r2SCAN meta-GGA run on TaV3C in Pnma, interstitial O finished: binding energy of an extra oxygen atom to the host lattice = 3.68 eV, volume change on inserting one O atom = 5.2 Å3, change in total magnetic moment of the cell on adding one O atom = 0.00 Bohr magnetons
r2SCAN+rVV10 run on Tl2TeS4 in C2/m finished: enthalpy of formation = -0.21 eV per atom
r2SCAN+U run on Zn7Mo6O24 in P-1 finished: calculated smallest direct gap = 1.37 eV
r2SCAN meta-GGA run on Dy2FeCo2 in Immm finished: enthalpy of formation = -0.12 eV per atom
r2SCAN meta-GGA run on SnGeTe3 in P-31m finished: atomic volume = 33.4 Å³ per atom
r2SCAN meta-GGA run on La16RhSi11 in P-4 finished: net magnetization = 0.00 μ_B/atom
r2SCAN+rVV10 run on Zn2GeTe4 in I-4, (112) surface (remark: may be polar) finished: surface energy σ = 0.56 J/m^2
r2SCAN+rVV10 run on CuAu-ordered GaAs0.5P0.5 in P-4m2 finished: bulk elastic modulus = 82 GPa
r2SCAN+rVV10 run on BiGa2Se4 in P4/nnc finished: net magnetization = 0.00 μ_B/atom
r2SCAN+rVV10 run on CNSF5 in Pnma, (101) face finished: surface energy σ = 0.11 J/m^2
r2SCAN meta-GGA run on Eu3CdO in Pm-3m finished: atomic volume = 25.4 Å³ per atom
r2SCAN meta-GGA run on D022 TiAl3, S interstitial defect finished: binding energy of an extra sulfur atom to the host lattice = -1.83 eV, volume change on inserting one S atom = 22.7 Å3, change in total magnetic moment of the cell on adding one S atom = 0.00 Bohr magnetons
r2SCAN meta-GGA run on La4Zr3O12 in R-3, (0001) face finished: adsorption energy of H2O at a cation site = -0.91 eV, adsorption energy of CO at a cation site = -0.32 eV, ΔΔE_ads(CO − H2O) at a metal/metalloid ion site = 0.59 eV
r2SCAN meta-GGA run on PtIn in C2/m finished: crystallographic density D_x = 13.64 g/cc, formation energy with respect to competing phases = 55 meV atom⁻¹, atomisation energy per atom = 4.60 eV per atom, D(E_F) = 0.33 per eV per atom
DFT (PBEsol) run on Nb2Co3Ge in P63/mmc, (11-22) face, no spin finished: surface energy σ = 2.65 J/m^2
r2SCAN+rVV10 run on Te17Se12 in P1, (010) face finished: surface energy σ = 0.23 J/m^2
r2SCAN meta-GGA run on MoZn5 in Cmmm, (130) face finished: surface energy σ = 1.43 J/m^2
HSE06 hybrid DFT run on La10Se19 in P42/n finished: calculated smallest direct gap = 1.17 eV, calculated band gap with SOC = 1.04 eV
r2SCAN meta-GGA run on LaPdGe2 in Cmcm finished: net magnetization = 0.00 μ_B/atom
r2SCAN meta-GGA run on fluorite-type CuAl2 finished: bulk elastic modulus = 108 GPa [experimental value: CuAl2 (I4/mcm): bulk modulus = 113.4 GPa (4.2 K, ultrasonic pulse-echo)]
r2SCAN meta-GGA run on Rh4Ga3Si in R3 finished: elastic shear modulus = 62 GPa, Young's modulus E = 168 GPa
r2SCAN meta-GGA run on Co3Sn2 in R-3m finished: elastic shear modulus = 61 GPa, Young's modulus E = 154 GPa
r2SCAN meta-GGA run on Mn13Si3 in P4mm finished: crystallographic density D_x = 6.61 g/cc, formation energy with respect to competing phases = 60 meV atom⁻¹, atomisation energy per atom = 3.65 eV per atom, D(E_F) = 0.61 per eV per atom
r2SCAN meta-GGA run on Ni3Al15Ge4 in Im-3m, (310) face, no spin finished: surface energy σ = 1.32 J/m^2